First-principles data

Ca3Hf3Cd2C2 [P-4m2]
functional: PET-MAD-S 1.6 (machine-learned potential)
cell volume per atom: 20.9 Å³ per atom

WZrS$_{4}$ [No. 17]
functional: MACE-MPA-0 (machine-learned potential)
cell volume per atom: 26.6 Å³ per atom

FeCo$_{7}$ [No. 187], (0001) biaxial strain, ε = +0.8%
functional: SevenNet-l3i5 (machine-learned potential)
cell volume per atom: 11.0 Å³ per atom

ZnSnN2 [P-6m2]
functional: PBEsol+D3(BJ)
cell volume per atom: 14.1 Å³ per atom

Nb$_{2}$VN$_{3}$ [No. 71], pressurized to 3 GPa
functional: PBEsol
cell volume per atom: 9.8 Å³ per atom

Ru$_{3}$PtPdSi$_{5}$ [No. 99]
functional: r2SCAN
cell volume per atom: 13.1 Å³ per atom

zinc-blende tungsten monocarbide
functional: PET-OMat-S (machine-learned potential)
cell volume per atom: 13.0 Å³ per atom
measured: WC (P-6m2): volume = 10.38 Å³/atom (diffraction)

IrPt$_{3}$GeSi$_{3}$ [No. 6]
functional: PET-OMat-S (machine-learned potential)
cell volume per atom: 15.4 Å³ per atom

NbSiC$_{2}$ [No. 156], uniaxial strain ∥ [11$\bar{2}$0]: +2%
functional: PET-OMAD-S (machine-learned potential)
cell volume per atom: 12.3 Å³ per atom

2H-copper aluminum dioxide [No. 194]
functional: WC
cell volume per atom: 10.0 Å³ per atom
measured: volume = 9.99 Å³/atom (diffraction)

MnZnAsF [No. 156], pressurized to 6 GPa
functional: PBE
cell volume per atom: 18.2 Å³ per atom

Ga2InB3N6 [P3m1]
functional: PBE+D3(BJ)
cell volume per atom: 10.9 Å³ per atom

In2GaAl3P2N4 [P1], +3.6% biaxial strain in the (001) plane
functional: PET-OMat-S+D3(BJ) (machine-learned potential)
cell volume per atom: 15.5 Å³ per atom

NiCuAl$_{4}$ [No. 123]
functional: SevenNet-l3i5 (machine-learned potential)
cell volume per atom: 15.9 Å³ per atom

WTeO$_{6}$ [No. 4]
functional: PET-OMat-S (machine-learned potential)
cell volume per atom: 13.6 Å³ per atom

SbGa$_{5}$P$_{3}$As$_{3}$ [No. 156], pressurized to 4.5 GPa
functional: PET-MAD-S 1.6 (machine-learned potential)
cell volume per atom: 21.7 Å³ per atom

beta-bismuth(I) iodide, uniaxial strain ∥ [100]: +2%
functional: PET-OMat-S+D3(BJ) (machine-learned potential)
cell volume per atom: 39.7 Å³ per atom
measured: unstrained BiI (C2/m): volume = 39.78 Å³/atom (diffraction)

TaWCo$_{3}$Cu [No. 160]
functional: MACE-MPA-0 (machine-learned potential)
cell volume per atom: 12.6 Å³ per atom

ordered Ge$_{0.375}$Si$_{0.625}$ [No. 8], uniaxial strain ∥ [100]: +2%
functional: Tersoff (force field)
cell volume per atom: 21.2 Å³ per atom

Hf3ZrO8 [P-42m], +0.5% biaxial strain in the (001) plane
functional: PBEsol
cell volume per atom: 11.0 Å³ per atom

La2Rh2Cd [P4/mbm]
functional: r2SCAN
cell volume per atom: 23.4 Å³ per atom

WIr [No. 123]
functional: RPBE
cell volume per atom: 15.3 Å³ per atom
measured: WIr (Pmma): volume = 14.78 Å³/atom (diffraction)

Fe$_{2}$RhPt$_{3}$Ni$_{2}$ [No. 65]
functional: SevenNet-0 (machine-learned potential)
cell volume per atom: 13.3 Å³ per atom

YFe$_{3}$ [No. 166], (0001) biaxial strain, ε = -0.8%
functional: MACE-MPA-0 (machine-learned potential)
cell volume per atom: 15.4 Å³ per atom

WPBr [No. 187]
functional: rev-vdW-DF2
cell volume per atom: 18.4 Å³ per atom

B2 nickel monoaluminide, uniaxial strain ∥ [110]: +2%
functional: PBEsol
cell volume per atom: 11.8 Å³ per atom
measured: unstrained NiAl (Pm-3m): volume = 11.96 Å³/atom (diffraction)

Ti$_{3}$C$_{2}$Sn MAX phase [No. 194]
functional: PET-OMat-S (machine-learned potential)
cell volume per atom: 13.4 Å³ per atom

Pb$_{2}$MgSe$_{2}$Te [No. 164], uniaxial strain ∥ [0001]: +2.4%
functional: PET-MAD-S 1.6 (machine-learned potential)
cell volume per atom: 28.3 Å³ per atom

Pb$_{3}$Ti$_{2}$SnO$_{9}$ [No. 99]
functional: PBEsol
cell volume per atom: 13.0 Å³ per atom

ordered Si$_{0.5}$Sn$_{0.5}$ [No. 8]
functional: PET-OMat-S (machine-learned potential)
cell volume per atom: 27.5 Å³ per atom

LiCaMg2 [P4/mmm], +1.2% biaxial strain in the (001) plane
functional: PBE+D3(BJ)
cell volume per atom: 24.7 Å³ per atom

SrPbZr$_{2}$O$_{6}$ [No. 25], (010) biaxial strain, ε = -1.6%
functional: PBE
cell volume per atom: 14.4 Å³ per atom